First-principles data

compound & symmetry & system & experimental value & method & remark & result \\
\hline
Ga3AlN4 & R3m & - & - & DFT (PBEsol) & - & hole conductivity effective mass (directional harmonic mean) 0.457 m_e \\
MnVO4 & P21/c & +2.4% equibiaxial strain in (010), other strain components zero & - & MACE-MPA-0 (machine-learned potential) & - & strain energy 13.95 meV atom⁻¹; mean in-plane stress (negative in compression) 8.440 GPa \\
tungsten(IV) sulfide (WS2) & - & sheet, uniaxial ε = +1.5% along the shortest lattice translation & - & rSCAN & - & strain energy 2.800 meV atom⁻¹; uniaxial membrane stress (negative in compression) 2.093 N/m \\
tin(IV) oxide (SnO2) & P21 & - & SnO2 (rutile, P42/mnm): formation enthalpy = -138.8 kcal/mol, or -2.006 eV/atom & DFT (PBEsol) & - & formation energy per atom -1.32 eV/atom \\
PtNiSi2 & Pm & - & - & r2SCAN meta-GGA & doubtful: it includes the strain energy of another functional's geometry & formation energy per atom -0.58 eV/atom \\
Y2ZnZrO6 & P21/c & - & - & DFT (PBEsol) & doubtful: it includes the strain energy of another functional's geometry & formation energy per atom -3.17 eV/atom \\
MgZn3O4 & Cm & - & Mg0.25Zn0.75O (alloy, wurtzite, P63mc): band gap = 3.8 eV (film, 300 K, optical absorption) & DFT-LDA & - & calculated band gap Eg 1.23 eV \\
In2PAs & P-4m2 & +1% biaxial strain in the (110) plane & - & PET-OMAD-S (machine-learned potential) & - & strain energy 1.198 meV atom⁻¹; mean in-plane stress (negative in compression) 0.729 GPa \\
BaSrTi2O6 & P4mm & +3% biaxial strain in the (001) plane & BaSrTi2O6 (alloy, Pm-3m): band gap = 3.46 eV (film, optical absorption edge) & GW (G0W0 from PBE) & - & calculated band gap Eg 3.04 eV \\
Zn5SeTe4 & Imm2 & - & - & Stillinger-Weber (force field) & - & V/N 27.2 Å³ per atom \\
Ga2Sb2S3Te3 & - & sheet & - & HSEsol & doubtful & VBM depth below vacuum 5.39 eV \\
zirconium titanate (ZrTiO4) & I-4m2 & under biaxial strain of +1% in the (001) plane & - & DFT-LDA & - & strain component in the direction normal to (001) -1.333 % \\
MgZn2O3 & Cmc21 & - & MgZn2O3 (alloy, P63mc): band gap = 3.99 eV (film, optical transmission) & DFT (PBE) & - & calculated band gap Eg 1.50 eV \\
Ca4PBiO & I4mm & - & - & DFT (PBE) & - & V/N 24.8 Å³ per atom \\
zinc blende magnesium selenide & - & - & band gap = 4.05 eV (zinc blende, 300 K) & mBJ & - & calculated minimum direct energy gap 4.198 eV \\
NbSn2 & Fddd & - & density = 8.08 g/cm³, a = 5.648, b = 9.86, c = 19.127 Å (diffraction, on the paper's own axes) & DFT (PBE) & - & density ρ 8.013 g/cm^3; avg. NN distance rNN 2.907 angstrom; a-axis lattice constant 5.707 angstrom; unit-cell parameter b 9.932 angstrom; lattice constant c 19.32 angstrom; average of the 10 shortest interatomic distances from the Nb site 2.934 angstrom \\
W3Mo5N8 & C2/m & - & - & DFT (PBE) & - & calculated band gap Eg 0.00 eV \\
CsTlClBr & P4mm & - & - & r2SCAN meta-GGA & doubtful: it includes the strain energy of another functional's geometry & formation energy per atom -1.63 eV/atom \\
ZrSi5C6 & P3m1 & - & - & r2SCAN meta-GGA & - & density ρ 3.731 g/cm^3; avg. NN distance rNN 1.913 angstrom; a-axis lattice constant 3.145 angstrom; lattice constant c 15.78 angstrom; average of the 4 shortest interatomic distances from the Zr site 2.125 angstrom \\
ThPdSn & F-43m & - & - & r2SCAN meta-GGA & - & V/N 26.0 Å³ per atom \\
SnSiO4 & P21 & - & - & DFT (PBEsol) & - & V/N 18.0 Å³ per atom \\
NaLiGa2Se4 & C2221 & ε_[010] = +0.5%, uniaxial & - & DFT (PBEsol) & - & hole conductivity effective mass (directional harmonic mean) 0.791 m_e; strain energy 0.036 meV atom⁻¹; uniaxial stress (tension positive) 0.091 GPa \\
HgAl2Te4 & I-4 & at 1 GPa & - & HSE06 hybrid DFT & - & calculated band gap Eg 1.90 eV \\
Si2SnGe & P-4m2 & - & - & r2SCAN meta-GGA & - & Voigt–Reuss–Hill shear modulus 50.89 GPa; VRH Young's modulus 123.7 GPa; elastic stiffness c11 146.3 GPa; elastic stiffness c12 21.96 GPa; elastic stiffness c13 47.18 GPa \\
Ge3Sb4 & P63/m & - & - & r2SCAN+D3(BJ) & - & calculated band gap Eg 0.00 eV \\
Sn2Ge2Se3Te & Pmmm & - & - & PET-OMat-S (machine-learned potential) & without LO-TO splitting & ω_max(Γ) 139 cm^-1 \\
CsCl-type AuLi & Pm-3m & lattice fixed to that of AuZn & - & BLYP & - & elastic stiffness c44 21.69 GPa; ν (Hill average) 0.365 \\
SnGe3Se4 & Pm & under biaxial strain of -3% in the (001) plane & - & rev-vdW-DF2 & - & V/N 23.4 Å³ per atom \\
InGaO3 & R3c & -1.5% biaxial strain in the (11-20) plane & unstrained InGaO3 (β-Ga2O3 type, C2/m): band gap = 3.3 eV (approximate) & HSE06@PBE & - & calculated minimum direct energy gap 3.119 eV \\
CoAgAl2 & P4/mmm & magnetic ordering: ferromagnetic & - & DFT-LDA & - & magnetic moment per atom 0.09 Bohr magnetons per atom \\
zinc blende beryllium selenide & - & ε_[110] = -2%, uniaxial & unstrained BeSe (adamantine, F-43m): band gap = 4.3 eV (300 K) & GW (G0W0 from PBEsol) & - & calculated band gap Eg 3.44 eV \\
BeZn3Te4 & Cm & Cm-type order, 42% pairs of dissimilar atoms & - & DFT (PBE) & - & V/N 27.5 Å³ per atom \\